Simulation summary

BiInO3 (space group Pna21), +1.5% biaxial strain in the (010) plane by PBEsol => V/N 14.2 Å³/atom; vs lab value: unstrained BiInO3 (Pna21): volume 13.99 Å³/atom (diffraction)
Ni-Ag-Cu compound NiAg2Cu3 (space group P2/m, no. 10) by BLYP => V/N 14.5 Å³/atom